{"compound": "cubic RuGe", "space_group": "#221", "method": "DFT-LDA", "longitudinal sound velocity v_l (polycrystalline) [km s⁻¹]": 5.776, "shear sound speed (polycrystalline) [km s⁻¹]": 2.782, "Θ_D (elastic) [K]": 393.8}
{"compound": "cubic BeCo", "space_group": "#221", "method": "GGA-PBE", "longitudinal sound velocity v_l (polycrystalline) [km s⁻¹]": 7.424, "shear sound speed (polycrystalline) [km s⁻¹]": 4.293, "Θ_D (elastic) [K]": 689.8}
{"compound": "cubic ZrN", "method": "PET-OMat-S (machine-learned potential)", "longitudinal sound velocity v_l (polycrystalline) [km s⁻¹]": 7.554, "shear sound speed (polycrystalline) [km s⁻¹]": 4.234, "Θ_D (elastic) [K]": 610.6, "measured": "Debye temperature 515 K (B1, calorimetric, computed per mole of metal atoms only, low-temperature specific heat)"}
{"compound": "rock-salt MgSe", "method": "CHGNet 0.3.0 (machine-learned potential)", "longitudinal sound velocity v_l (polycrystalline) [km s⁻¹]": 4.293, "shear sound speed (polycrystalline) [km s⁻¹]": 1.638, "Θ_D (elastic) [K]": 201.2}
{"compound": "zinc-blende ZnTe", "method": "GGA-PBEsol", "remark": "doubtful", "longitudinal sound velocity v_l (polycrystalline) [km s⁻¹]": 3.868, "shear sound speed (polycrystalline) [km s⁻¹]": 2.047, "Θ_D (elastic) [K]": 224.7, "measured": "longitudinal speed of sound 3.8 km/s (298 K), Debye temperature 230 K (calorimetric, low-temperature heat capacity)"}
{"compound": "cubic InC", "space_group": "#225", "method": "PET-MAD-S 1.6 (machine-learned potential)", "longitudinal sound velocity v_l (polycrystalline) [km s⁻¹]": 5.374, "shear sound speed (polycrystalline) [km s⁻¹]": 2.808, "Θ_D (elastic) [K]": 390.9}
{"compound": "cubic ordered Mg₀.₅Zn₀.₅Ga₂O₄", "space_group": "#216", "method": "SevenNet-0+D3(BJ) (machine-learned potential)", "longitudinal sound velocity v_l (polycrystalline) [km s⁻¹]": 6.823, "shear sound speed (polycrystalline) [km s⁻¹]": 3.438, "Θ_D (elastic) [K]": 522.6}
{"compound": "cubic Al₃Ni", "space_group": "#221", "method": "MACE-MPA-0 (machine-learned potential)", "longitudinal sound velocity v_l (polycrystalline) [km s⁻¹]": 6.202, "shear sound speed (polycrystalline) [km s⁻¹]": 2.829, "Θ_D (elastic) [K]": 396.0}